Calculated properties

According to GGA-PBEsol, tetragonal Si4C3Ge (No. 121) has an atomic volume of 12.5 Å^3/atom. According to r2SCAN meta-GGA, monoclinic Cs3RbAu2P2 (No. 6) (+1.5% biaxial strain in the (001) plane) has a unit-cell parameter a of 6.594 Å, a unit cell dimension b of 6.746 Å, a c-axis lattice parameter of 6.640 Å, a calculated density of 5.625 g/cc, a ⟨dNN⟩ of 3.006 Å and a min. P–1NN distance of 2.400 Å. According to DFT-LDA, CsCl-type TiCo (+3% biaxial strain in the (110) plane, other dimensions held) has a mean density of states in a window of roughly ±0.2 eV centred on EF of 1.410 states/eV per atom, a mean magnitude of the group velocity on the Fermi surface of 3.061 10⁵ m/s and a highest spin moment of any atom of 0.000 Bohr magnetons. At the r2SCAN meta-GGA level, tetragonal IrIn6 (No. 123) (+3% biaxial strain in the (110) plane, other dimensions held) shows a ⟨dNN⟩ of 2.926 Å, a min. Ir–1NN distance of 2.798 Å and a distance from iridium to the furthest atom in its first coordination sphere of 2.798 Å. At the MEAM (force field) level, Cu3Au-type MnNi3 (-1.6% biaxial strain in the (001) plane) shows an atomic volume of 11.1 Å^3/atom. Experimentally, unstrained MnNi3 (Pm-3m) has a volume of 11.60 Å³/atom (diffraction). According to r2SCAN meta-GGA, L12 Pt3In (No. 221) (+1.6% biaxial strain in the (111) plane) (remark: without LO-TO splitting) has a highest-frequency Γ mode without LO–TO splitting of 178 1/cm. At the r2SCAN meta-GGA level, monoclinic Rb6Au2IBr3 (No. 5) shows a calculated density of 4.068 g/cc, a ⟨dNN⟩ of 3.457 Å, a unit-cell parameter a of 8.602 Å, a unit cell dimension b of 14.92 Å, a c-axis lattice parameter of 8.595 Å and a β (conventional cell) of 109.6 degrees. According to HISS, tetragonal Pd2Cu2InSn (No. 107) (remark: without LO-TO splitting) has a highest-frequency Γ mode without LO–TO splitting of 196 1/cm. According to HSE12s, NaCl-type strontium monoxide (-2.4% biaxial strain in the (110) plane) has a calculated energy gap of 4.91 eV. In experiments on unstrained SrO (Fm-3m), the band gap is 5.8 eV. According to GGA-PBEsol, CsCu2F3 (Immm) has an atomic volume of 16.5 Å^3/atom. At the DD-r2SCANH level, rhombohedral Cs3Li3Sb2 (No. 166) shows a calculated direct band gap of 2.631 eV. At the r2SCAN+D3(BJ) level, Nb2S3O (Pm) (remark: doubtful: the cell and its end members may not have kept one structure) shows a ΔE_mix vs. R3m NbO2 and R3m NbS2 of 5.720 meV atom⁻¹. At the GGA-PBEsol level, orthorhombic NaAgTe (No. 67) shows an atomic volume of 30.4 Å^3/atom. At the r2SCAN meta-GGA level, trigonal CaCd5As4 (No. 164) shows a mean density of states in a window of roughly ±0.2 eV centred on EF of 0.086 states/eV per atom. According to AM05, rhombohedral Cs5H4F (No. 166) has a calculated energy gap of 2.49 eV. At the r2SCAN meta-GGA level, Ga3AlAs4 (R3m) (on the lattice of Ga3AlP4) shows a calculated energy gap of 1.52 eV. In the lab, Ga0.75Al0.25As (alloy, F-43m) shows a band gap of 1.81 eV (film, 300 K, direct, reflectivity).